crystal	space group	system	functional	atomic volume [Å³/atom]	experiment
ceria (CeO₂)	#225	-	MACE-MPA-0 (machine-learned potential)	13.6	volume 13.20 Å³/atom (diffraction)
SiC	Cm	-	PET-OMAD-S (machine-learned potential)	10.6	SiC (R3m): volume 10.36 Å³/atom (diffraction)
monoclinic MnCoOS	#8	-	GGA-PBE	13.7	-
AgTaO3	R-3c	-	MACE-MPA-0 (machine-learned potential)	12.5	AgTaO3 (R3c): volume 12.10 Å³/atom (diffraction)
trigonal In₃Ga₂AlP₆	#156	-	GGA-PBEsol	22.7	-
Ga3PAs2	Imm2	-0.75% uniaxial strain along [001]	GFN1-xTB (tight binding)	23.4	-
tetragonal NiSi	#123	-	LDA	10.8	NiSi (Pnma): volume 12.15 Å³/atom (diffraction)
tetragonal CsBrF	#139	-	SevenNet-l3i5 (machine-learned potential)	33.0	-
HgZn3S4	P3m1	-	SevenNet-0 (machine-learned potential)	21.8	-
trigonal Pb₄Si₃C	#156	-	SevenNet-l3i5 (machine-learned potential)	28.7	-
cubic BaSrNiWO₆	#216	-0.8% uniaxial strain along [001]	GGA-PBEsol	12.4	-
hexagonal AuBeSb	#186	-	GGA-PBEsol	19.6	-
rhombohedral Zn₃Ga₂O₆	#160	-	GGA-PBE	11.6	-
Cd3CoSe2S2	Amm2	spins alternating (001) planes	GGA-PBE	25.7	-
cubic Cu₂O	#224	+2.4% biaxial strain in the (001) plane	GGA-PBEsol	12.8	unstrained Cu2O (Pn-3m): volume 12.97 Å³/atom (diffraction)
rhombohedral MgSnN₂	#160	at 10 GPa	PET-OMAD-S (machine-learned potential)	13.1	-